Simulation summary

AgYO2 (space group P63/mmc) (-1.5% biaxial strain in the (11-20) plane, other dimensions held) was studied in HSE06@PBE, where its calculated band gap equals 4.07 eV.

Within PBEsol, Ag<sub>4</sub>FCl<sub>3</sub> (space group P4/mmm, #123) is found to have an electron band mass of 0.28 m_0.

Within PET-OMAD-S (machine-learned potential), BaPbPI (space group Pmm2, #25) is found to have an atomic volume of 46.3 A^3/atom.

InGa<sub>3</sub>Te<sub>4</sub> (space group P3m1, #156) (-2% axial strain in the [1-100] direction) was studied in PBE+D3(BJ), where its mean ε<sub>trans</sub> equals 0.511 %.

Within PBE, ZnCl<sub>2</sub> (space group P4<sub>2</sub>/mnm, #136) is found to have an atomic volume of 22.7 A^3/atom. Experiment gives ZnCl2 (P21/c) a volume of 25.10 Å³/atom (diffraction).

ScAlO<sub>3</sub> (space group R32, #155) was studied in PBE, where its calculated minimum vertical band gap equals 4.536 eV.

PdP<sub>2</sub> (space group C2/c, #15) (same cell size and shape as NiP<sub>2</sub>) was studied in PBEsol (remark: doubtful), where its Hill-averaged shear modulus G<sub>H</sub> equals 61.40 GPa, its Young's modulus (Voigt–Reuss–Hill average) equals 168.5 GPa, its Poisson's ratio (Voigt–Reuss–Hill average) equals 0.372, its isotropic aggregate V<sub>P</sub> equals 6.777 km/s, its v<sub>t</sub> (polycrystal) equals 3.059 km/s and its elastic-constant Debye temperature T<sub>D</sub> equals 424.1 K.

cubic perovskite BaZrO<sub>3</sub> was studied in PBEsol (remark: without LO-TO splitting), where its highest phonon wavenumber at q = 0 (without LO–TO splitting) equals 489 cm-1. In the lab, it shows a highest zone-centre phonon of 516 cm⁻¹ (cubic perovskite, single crystal, infrared reflectivity with Kramers-Kronig analysis).

Within PBE, ZrSi<sub>7</sub>C<sub>8</sub> (space group P3m1, #156) is found to have an electron band mass of 0.96 m_0.

Within PBE0@PBE, cubic AlP is found to have a calculated minimum vertical band gap of 4.639 eV. In experiments on it, the smallest direct gap is 3.62 eV.

WMo<sub>2</sub>Si<sub>6</sub> (space group C222, #21) (-1% axial strain in the [100] direction) was studied in PBEsol, where its lowest optical-branch frequency at the BZ center (negative for an imaginary mode) equals 170.3 cm-1.

Within PBEsol, WMo<sub>2</sub> (space group P-3m1, #164) (uniaxial [0001] strain of +3%, laterally clamped) is found to have a density of states N(E) averaged over approximately E<sub>F</sub> ± 0.2 eV of 0.570 states/eV per atom, an average v<sub>F</sub> of 7.343 10⁵ m/s, a strain energy E<sub>s</sub> of 17.89 meV/atom and a σ (uniaxial, tension positive) of 11.91 GPa.

Ni2In-type MnNiGe ((0001) biaxial strain, ε = -3%) was studied in r2SCAN, where its density of states N(E) averaged over approximately E<sub>F</sub> ± 0.2 eV equals 0.598 states/eV per atom, its spin polarization around the Fermi energy equals -52.62 % and its largest local spin magnetic moment μ<sub>spin</sub> equals 3.548 μB.

Within PBE, Mn<sub>2</sub>Ir<sub>2</sub>SnSi (space group Pmn2<sub>1</sub>, #31) ((001) biaxial strain, ε = +1%) is found to have a net magnetization of 1.26 Bohr magnetons per atom.

Within r2SCAN+D3(BJ), SnS<sub>2</sub> (space group I4/m, #87) (remark: doubtful: it includes the strain energy of another functional's geometry) is found to have an enthalpy of formation of -0.49 eV atom⁻¹. In experiments on SnS2 (berndtite, P-3m1), the formation enthalpy is -149.8 kJ/mol (298 K).

PbZrO<sub>3</sub> (space group Amm2, #38) (-0.8% axial strain in the [100] direction) was studied in PBE, where its atomic volume equals 14.9 A^3/atom. In experiments on unstrained PbZrO3 (Amm2), the volume is 14.36 Å³/atom (diffraction).